| crystal | symmetry | experiment | functional | remark | result |
|---|---|---|---|---|---|
| CaMn2O6Sr | P2_1/m | - | DFT (r2SCAN) | - | maximum local moment m_max 2.40 μ_B; μ_0M_s 0.00 T; energy of the lowest non-ferromagnetic order relative to the ferromagnetic state -65 meV per magnetic atom |
| T-phase BiFeO3 | - | BiFeO3 (R3c): saturation magnetisation = 0.03213 T (298 K, weak ferromagnetism of thin film, fields up to 10 kOe, VSM); BiFeO3 (rhombohedrally distorted perovskite, R3c): ordered moment = 4.11 μB (single crystal, for Fe) | r2SCAN+U | - | maximum local moment m_max 3.73 μ_B; μ_0M_s 0.00 T; energy of the lowest non-ferromagnetic order relative to the ferromagnetic state -139 meV per magnetic atom |
| Fe5Mn3W4 | P-6m2 | - | DFT (r2SCAN) | - | maximum local moment m_max 2.56 μ_B; μ_0M_s 0.66 T; absolute DOS spin polarization at E_F 6 %; energy of the lowest non-ferromagnetic order relative to the ferromagnetic state -68 meV per magnetic atom |
| Ni2OTi4 | R3m | - | DFT (r2SCAN) | the magnetic order is undecided | maximum local moment m_max 0.47 μ_B; μ_0M_s 0.33 T; absolute DOS spin polarization at E_F 35 %; energy of the lowest non-ferromagnetic order relative to the ferromagnetic state 2 meV per magnetic atom |
| B2Cr | R-3m | B2Cr (P6/mmm): ordered moment = 0.5 μB (for Cr, in a cycloidal order, by neutron scattering, on a very thin sample) | DFT (r2SCAN) | the magnetic order is undecided | maximum local moment m_max 0.27 μ_B; μ_0M_s 0.00 T; absolute DOS spin polarization at E_F 0.00 %; energy of the lowest non-ferromagnetic order relative to the ferromagnetic state -1 meV per magnetic atom |
| O3Sn2Ti14 | C2/m | - | DFT (r2SCAN) | - | maximum local moment m_max 0.34 μ_B; μ_0M_s 0.00 T; absolute DOS spin polarization at E_F 0.00 %; energy of the lowest non-ferromagnetic order relative to the ferromagnetic state -6 meV per magnetic atom |
| MoAl3 | Immm | - | DFT (r2SCAN) | - | maximum local moment m_max 0.52 μ_B; μ_0M_s 0.00 T; absolute DOS spin polarization at E_F 0.00 %; energy of the lowest non-ferromagnetic order relative to the ferromagnetic state -13 meV per magnetic atom |
| Si8Ti19 | Cmmm | - | DFT (r2SCAN) | - | maximum local moment m_max 0.69 μ_B; μ_0M_s 0.00 T; absolute DOS spin polarization at E_F 0.00 %; energy of the lowest non-ferromagnetic order relative to the ferromagnetic state -49 meV per magnetic atom |
| Fe5Co4Al | P4/mmm | - | DFT (r2SCAN) | - | maximum local moment m_max 3.02 μ_B; μ_0M_s 2.03 T; absolute DOS spin polarization at E_F 7 %; energy of the lowest non-ferromagnetic order relative to the ferromagnetic state 5 meV per magnetic atom |
| In2OTh6 | Fm-3m | - | DFT (r2SCAN) | - | maximum local moment m_max 0.02 μ_B; μ_0M_s 0.03 T; absolute DOS spin polarization at E_F 3 % |
| Al2O4V | Imma | - | DFT (r2SCAN) | - | maximum local moment m_max 2.07 μ_B; μ_0M_s 0.00 T; energy of the lowest non-ferromagnetic order relative to the ferromagnetic state -293.1 meV per magnetic atom |
| C3Ga3Lu2Nb4 | Cmcm | - | DFT (r2SCAN) | - | maximum local moment m_max 0.02 μ_B; μ_0M_s 0.02 T; absolute DOS spin polarization at E_F 5 % |
| Ti3Zn | Pm-3m | - | DFT (r2SCAN) | - | maximum local moment m_max 0.61 μ_B; μ_0M_s 0.00 T; absolute DOS spin polarization at E_F 0.00 %; energy of the lowest non-ferromagnetic order relative to the ferromagnetic state -14 meV per magnetic atom |
| FeSb2 | Pnnm | - | DFT (r2SCAN) | - | maximum local moment m_max 2.16 μ_B; μ_0M_s 0.08 T; absolute DOS spin polarization at E_F 21 %; energy of the lowest non-ferromagnetic order relative to the ferromagnetic state -17 meV per magnetic atom |
| CoNi3 | Pmma | Co0.25Ni0.75 (alloy, Fm-3m): saturation moment per atom = 0.89 μB; CoNi3 (alloy, Fm-3m): ordered moment = 1.9 μB (for Co, neutron diffuse scattering) | DFT (r2SCAN) | - | maximum local moment m_max 2.05 μ_B; μ_0M_s 1.13 T; absolute DOS spin polarization at E_F 75 %; energy of the lowest non-ferromagnetic order relative to the ferromagnetic state 78 meV per magnetic atom |
| BiCo2Sc5 | P4/mmm | - | r2SCAN+rVV10 | - | maximum local moment m_max 1.30 μ_B; μ_0M_s 0.24 T; absolute DOS spin polarization at E_F 52 %; energy of the lowest non-ferromagnetic order relative to the ferromagnetic state 18 meV per magnetic atom |
| Sr2MgMn2As2O2 | I4/mmm | - | DFT (r2SCAN) | - | maximum local moment m_max 3.90 μ_B; μ_0M_s 0.00 T; energy of the lowest non-ferromagnetic order relative to the ferromagnetic state -506 meV per magnetic atom |
| C7RuW6 | P6_3/mmc | - | DFT (r2SCAN) | - | maximum local moment m_max 0.11 μ_B; μ_0M_s 0.01 T; absolute DOS spin polarization at E_F 3 % |
| AlOZr3 | Pm-3m | - | DFT (r2SCAN) | the magnetic order is undecided | maximum local moment m_max 0.09 μ_B; μ_0M_s 0.10 T; absolute DOS spin polarization at E_F 5 %; energy of the lowest non-ferromagnetic order relative to the ferromagnetic state 1 meV per magnetic atom |
| AsMnNdO | P4/nmm | ordered moment = 3.54 μB (tetragonal ZrCuSiAs type, for Mn, 2 K, neutron powder diffraction) | DFT (r2SCAN) | 4f moments left out | maximum local moment m_max 3.87 μ_B; μ_0M_s 0.00 T; energy of the lowest non-ferromagnetic order relative to the ferromagnetic state -486 meV per magnetic atom |
| CoReTi2 | Fm-3m | - | DFT (r2SCAN) | - | maximum local moment m_max 1.10 μ_B; μ_0M_s 0.00 T; absolute DOS spin polarization at E_F 0.00 %; energy of the lowest non-ferromagnetic order relative to the ferromagnetic state -26 meV per magnetic atom |
| Cr7C3 | P63mc | - | DFT (r2SCAN) | - | maximum local moment m_max 1.10 μ_B; μ_0M_s 0.07 T; absolute DOS spin polarization at E_F 10 %; energy of the lowest non-ferromagnetic order relative to the ferromagnetic state -5 meV per magnetic atom |
| CoV2W | P4/mmm | - | DFT (r2SCAN) | - | maximum local moment m_max 1.53 μ_B; μ_0M_s 0.29 T; absolute DOS spin polarization at E_F 36 %; energy of the lowest non-ferromagnetic order relative to the ferromagnetic state 7 meV per magnetic atom |
| Lu6CuSn2 | P-62m | - | r2SCAN+rVV10 | - | maximum local moment m_max 0.29 μ_B; μ_0M_s 0.20 T; absolute DOS spin polarization at E_F 58 %; energy of the lowest non-ferromagnetic order relative to the ferromagnetic state 20 meV per magnetic atom |
| Sc6GaBi | P4/mmm | - | r2SCAN+rVV10 | - | maximum local moment m_max 0.69 μ_B; μ_0M_s 0.35 T; absolute DOS spin polarization at E_F 56 %; energy of the lowest non-ferromagnetic order relative to the ferromagnetic state 15 meV per magnetic atom |
| Ga2NTi6 | Fm-3m | - | DFT (r2SCAN) | the magnetic order is undecided | maximum local moment m_max 0.09 μ_B; μ_0M_s 0.09 T; absolute DOS spin polarization at E_F 82 %; energy of the lowest non-ferromagnetic order relative to the ferromagnetic state 2.9 meV per magnetic atom |
| HfTa3Ni3Al5 | Cm | - | DFT (r2SCAN) | the magnetic order is undecided | maximum local moment m_max 0.39 μ_B; μ_0M_s 0.14 T; absolute DOS spin polarization at E_F 30 %; energy of the lowest non-ferromagnetic order relative to the ferromagnetic state 3 meV per magnetic atom |
| B5CoTa3 | P-62m | - | DFT (r2SCAN) | - | maximum local moment m_max 0.39 μ_B; μ_0M_s 0.00 T; absolute DOS spin polarization at E_F 0.00 %; energy of the lowest non-ferromagnetic order relative to the ferromagnetic state -8 meV per magnetic atom |
| CoGe2Zr6 | P-62m | - | DFT (r2SCAN) | - | maximum local moment m_max 0.24 μ_B; μ_0M_s 0.06 T; absolute DOS spin polarization at E_F 12 % |
| BeMn7Ni8 | Pm-3m | - | DFT (r2SCAN) | - | maximum local moment m_max 3.80 μ_B; μ_0M_s 2.05 T; absolute DOS spin polarization at E_F 29 %; energy of the lowest non-ferromagnetic order relative to the ferromagnetic state 42 meV per magnetic atom |
| C12Ge6Ta9Ti4V5 | P3m1 | - | DFT (r2SCAN) | the magnetic order is undecided | maximum local moment m_max 0.54 μ_B; μ_0M_s 0.07 T; absolute DOS spin polarization at E_F 12 %; energy of the lowest non-ferromagnetic order relative to the ferromagnetic state 1 meV per magnetic atom |
| B4Fe3Mn4 | P-4m2 | - | DFT (r2SCAN) | - | maximum local moment m_max 2.72 μ_B; μ_0M_s 1.83 T; absolute DOS spin polarization at E_F 17 %; energy of the lowest non-ferromagnetic order relative to the ferromagnetic state 13 meV per magnetic atom |